First-principles data

bcc columbium, (001) in-plane biaxial strain of +1% / MEAM (force field) / volume 18.2 Å³/atom; vs experiment: unstrained Nb (Im-3m): volume = 17.98 Å³/atom (diffraction)
monoclinic LaY3Si6N8O6 (space group Cm) / DFT-PBEsol / theoretical smallest direct gap 3.299 eV
willemite-II Si3N4 (space group I-43d), +2% uniaxial strain along [111] / GFN1-xTB (tight binding) / volume 10.5 Å³/atom; vs experiment: unstrained Si3N4 (P63/m): volume = 10.40 Å³/atom (295 K, diffraction)
hexagonal MoVN2 (space group P-6m2), at the lattice parameters of MoNbN2 / DFT (LDA) / density of states within about 0.2 eV of the Fermi level 0.502 states/eV per atom / mean Fermi velocity 3.065 10⁵ m/s
hexagonal WMo2C3 (space group P-6m2), under an applied pressure of 3 GPa / DFT (r2SCAN) / density of states within about 0.2 eV of the Fermi level 0.178 states/eV per atom
trigonal Mo4S3Se3Te2 (space group P3m1) / rev-vdW-DF2 (remark: doubtful: the gap is so narrow that the bands may be inverted) / hole mass (harmonic mean over directions) 0.849 m_e
RuAl2 (space group I4/mmm), +1% biaxial strain in the (001) plane, other dimensions held / optB88-vdW / energy relative to the unstrained cell 3.298 meV/atom / mean in-plane stress, positive in tension 3.554 GPa
tetragonal zirconium(IV) selenide (space group P42/nmc) / GW (G₀W₀@PBE) / theoretical smallest direct gap 1.036 eV; vs experiment: ZrSe2 (P-3m1): smallest direct gap = 1.61 eV
Mn2SeTe (space group R-3m), +2.4% shear strain between [11-20] and [1-100] / DFT-PBE / largest spin moment on one atom 4.131 μB
monoclinic Sn4S5Se3 (space group Cm), (001) in-plane biaxial strain of -1.5% / DFT-PBEsol / lattice constant a 12.57 Å / lattice constant b 7.438 Å / lattice constant c 7.372 Å / density 5.070 g/cm³ / mean distance to the nearest neighbour 2.600 Å / shortest distance from Sn to its first shell of neighbours 2.567 Å
monoclinic SnPbO2 (space group Cm) / hybrid DFT (HSE06) / theoretical band gap 2.12 eV
rhombohedral AgAu2Sb (space group R-3m), under an applied pressure of 4.5 GPa / DFT (r2SCAN) / lattice constant a 4.748 Å / lattice constant c 23.43 Å / density 13.58 g/cm³ / mean distance to the nearest neighbour 2.844 Å / mean distance from the Au site to its first shell of neighbours 3.018 Å